Formula & Symmetry & Method & Calculated band gap [eV] & measured \\
\hline
BaGe$_{4}$O$_{9}$ & P321, trigonal & HSE06 & 5.22 & - \\
B20 RuSi & - & DD-r2SCANH with spin-orbit coupling & 0.33 & band gap 0.31 eV (activated resistivity) \\